First-principles data

Calculations on GdZn [Pm-3m] with GGA-PBE (remark: without LO-TO splitting) yield a highest zone-center phonon of 125 cm⁻¹.

Experimentally, SrRuO3 (GdFeO3-type orthorhombic perovskite, Pnma) at ambient pressure has a saturation moment per atom of 0.32 μB (approximate). Calculations on cubic SrRuO3 [Pm-3m] (at 5 GPa) with GGA-PBEsol (remark: doubtful) yield a magnetic moment of 0.2 μB per atom.

Calculations on Ba2IrO4 [I4/mmm, No. 139] with LDA (remark: without LO-TO splitting) yield a highest zone-center phonon of 628 cm⁻¹.

Calculations on Ta3NbWMo3 [Cmm2] (+0.5% biaxial strain in the (001) plane) with AM05 yield a volume of 16 Å³ per atom.

With r²SCAN, we obtain for AlGaO6Te [P-421m, No. 113] a computed smallest direct gap of 1.884 eV.

Calculations on Ba2O9SrTi3 [Pm, No. 6] (under biaxial strain of -2.4% in the (001) plane) with rigid-ion Morse (force field) (remark: doubtful) yield an energy relative to the unstrained cell of 11.11 meV/atom and a mean in-plane stress, positive in tension of -6.108 GPa.

With GGA-PBEsol, we obtain for Pb2SeTe [P4mm, No. 99] a volume of 31 Å³ per atom.

Calculations on AsGaPTl [R3m, No. 160] with PET-MAD-S 1.6 (machine-learned potential) yield a volume of 25 Å³ per atom.

Calculations on CdCo2O3 [C2/m, No. 12] (under biaxial strain of +2% in the (001) plane) with PBEsol+U yield a computed band gap of 0.4 eV.

Experiment gives AsGa (F-43m) a shear modulus of 46.6 GPa, a Young's modulus of 118 GPa, a C11 of 119.1 GPa, a C12 of 53.5 GPa (cubic, single crystal, 298 K) and a C44 of 60 GPa (zincblende, 298 K). Calculations on zinc-blende AsGa with LDA yield a shear modulus (Hill average) of 45.93 GPa, a Young's modulus (Hill average) of 114.0 GPa, an elastic constant C11 of 116.3 GPa, an elastic constant C12 of 52.06 GPa and an elastic constant C44 of 58.38 GPa.

Calculations on GeSi2 [P-3m1, No. 164] with HSE yield a computed smallest direct gap of 1.825 eV.

Calculations on GeO2Sn [P4/nmm, No. 129] (under biaxial strain of +1.5% in the (001) plane) with r²SCAN+rVV10 yield a volume of 16 Å³ per atom.